DFT results

[PBE] chalcopyrite CuInSe2 (I-42d), at 2 GPa (remark: without LO-TO splitting): highest zone-center phonon frequency = 209 cm-1; vs measured: CuInSe2 (I-42d) at ambient pressure: highest zone-centre phonon = 212 cm⁻¹ (unpolarised far-infrared reflectivity)
[PET-OMAD-S (machine-learned potential)] GaN5Sc2Y2 (R3m) (remark: without LO-TO splitting): highest zone-center phonon frequency = 629 cm-1
[PBEsol] AlO3Y (R-3c), biaxially strained by +0.5% in the (0001) plane (remark: without LO-TO splitting): highest zone-center phonon frequency = 754 cm-1
[PET-OMAD-S (machine-learned potential)] Zr2Ni (I4/mcm), at 4 GPa (remark: without LO-TO splitting): highest zone-center phonon frequency = 248 cm-1
[PBEsol] fluorite-type CoSi2, biaxially strained by +2.4% in the (001) plane (remark: without LO-TO splitting): highest zone-center phonon frequency = 369 cm-1
[r2SCAN] HfSiTe, sheet (remark: without LO-TO splitting): highest zone-center phonon frequency = 330 cm-1
[r2SCAN] fluorite-type LuH2 (Fm-3m), -0.75% biaxial strain in the (110) plane (remark: without LO-TO splitting): highest zone-center phonon frequency = 1235 cm-1; vs measured: unstrained LuH2 (Fm-3m): highest zone-centre phonon = 1200 cm⁻¹ (powder, Raman spectroscopy)
[PBE] InAlSb2 (P-4m2) (remark: without LO-TO splitting): highest zone-center phonon frequency = 301 cm-1
[CHGNet 0.3.0+D3(BJ) (machine-learned potential)] zinc-blende ClCu (F-43m), biaxially strained by -1.5% in the (110) plane (remark: without LO-TO splitting): highest zone-center phonon frequency = 185 cm-1; vs measured: unstrained ClCu (F-43m): highest zone-centre phonon = 173 cm⁻¹ (single crystal, 80 K, Raman)
[optB88-vdW] Pb3S2Se (Immm), uniaxial strain ε = +1.5% along [100] (remark: without LO-TO splitting): highest zone-center phonon frequency = 189 cm-1
[PET-OMat-S (machine-learned potential)] Ag2K2SeTe (P4mm), +2% (001) biaxial strain, out-of-plane dimension fixed (remark: without LO-TO splitting): highest zone-center phonon frequency = 119 cm-1
[PBEsol] Al2RbZn2 (I4/mmm) (remark: without LO-TO splitting): highest zone-center phonon frequency = 254 cm-1
[r2SCAN] rock-salt PbTe (Fm-3m), +2.4% uniaxial strain along [001] (remark: without LO-TO splitting): highest zone-center phonon frequency = 30 cm-1; vs measured: unstrained PbTe (rock salt, Fm-3m): highest zone-centre phonon = 18 cm⁻¹ (5 K, optical spectroscopy)
[PBEsol] B6Ce (Pm-3m) (remark: without LO-TO splitting): highest zone-center phonon frequency = 1343 cm-1; vs measured: highest zone-centre phonon = 1271 cm⁻¹ (single crystal, 300 K, Raman scattering)
[SevenNet-l3i5 (machine-learned potential)] NbC (Fm-3m), on the lattice of HfC (remark: without LO-TO splitting): highest zone-center phonon frequency = 377 cm-1; vs measured: unstrained NbC (Fm-3m): zone-centre TO phonon = 17 THz (zone-centre optical mode, TO and LO not distinguished)
[MACE-MPA-0 (machine-learned potential)] GaPRu2 (P21) (remark: without LO-TO splitting): highest zone-center phonon frequency = 373 cm-1
[PBEsol] WC-type NNb (P-6m2), sheared by +1.2% between the [1-100] and [11-20] axes (remark: without LO-TO splitting): highest zone-center phonon frequency = 548 cm-1
[PBE] α-Zr (P63/mmc), -0.5% uniaxial strain along [0001] (remark: without LO-TO splitting): highest zone-center phonon frequency = 149 cm-1
[PBE+D3(BJ)] InGaSSe (P-6m2), -3% uniaxial strain along [1-100] (remark: without LO-TO splitting): highest zone-center phonon frequency = 325 cm-1
[MACE-MPA-0+D3(BJ) (machine-learned potential)] hexagonal Li3P, +1% (11-20) biaxial strain, out-of-plane dimension fixed (remark: without LO-TO splitting): highest zone-center phonon frequency = 490 cm-1
[PET-OMAD-S+D3(BJ) (machine-learned potential)] HfS2Se2Zr (P-3m1), biaxially strained by +2% in the (0001) plane (remark: without LO-TO splitting): highest zone-center phonon frequency = 309 cm-1
[PBEsol] ordered Sn0.25Si0.75 (Fmm2), sheared by +1.8% between the [100] and [001] axes (remark: without LO-TO splitting): highest zone-center phonon frequency = 470 cm-1
[PET-OMat-S (machine-learned potential)] PbSSeSn (Pmm2) (remark: without LO-TO splitting): highest zone-center phonon frequency = 158 cm-1
[MACE-MPA-0 (machine-learned potential)] CaO6Pb2Sr (P4/mmm) (remark: without LO-TO splitting): highest zone-center phonon frequency = 700 cm-1
[PBE+D3(BJ)] ordered Sn0.5Ge0.5O2 (Cmmm), biaxially strained by +2% in the (001) plane (remark: without LO-TO splitting): highest zone-center phonon frequency = 741 cm-1
[PBEsol] BiCl3 (Pm-3m), biaxially strained by -2% in the (001) plane (remark: doubtful; without LO-TO splitting): highest zone-center phonon frequency = 151 cm-1
[PBE] InN4Sc2Y (R3m) (remark: without LO-TO splitting): highest zone-center phonon frequency = 592 cm-1
[PET-OMat-S (machine-learned potential)] NiPt3Si4 (Pm) (remark: without LO-TO splitting): highest zone-center phonon frequency = 427 cm-1
[PBE] tetragonal OSZr (P4/nmm), biaxially strained by +1% in the (001) plane (remark: without LO-TO splitting): highest zone-center phonon frequency = 536 cm-1
[SevenNet-0 (machine-learned potential)] HfO8SiZn4 (I-4) (remark: without LO-TO splitting): highest zone-center phonon frequency = 813 cm-1
[LDA] zinc-blende CdO, biaxially strained by +2% in the (110) plane (remark: without LO-TO splitting): highest zone-center phonon frequency = 352 cm-1; vs measured: unstrained CdO (rocksalt, Fm-3m): highest zone-centre phonon = 262 cm⁻¹ (infrared measurements)
[PET-OMat-S (machine-learned potential)] Au2Ge2S5 (P-3m1) (remark: without LO-TO splitting): highest zone-center phonon frequency = 240 cm-1